{"formula": "LiF (lithium fluoride)", "case": "at 3 GPa", "xc": "DFT-PBEsol", "volume [Å^3/atom]": 8, "lab value": "LiF (Fm-3m) at ambient pressure: volume 8.17 Å³/atom (diffraction)"}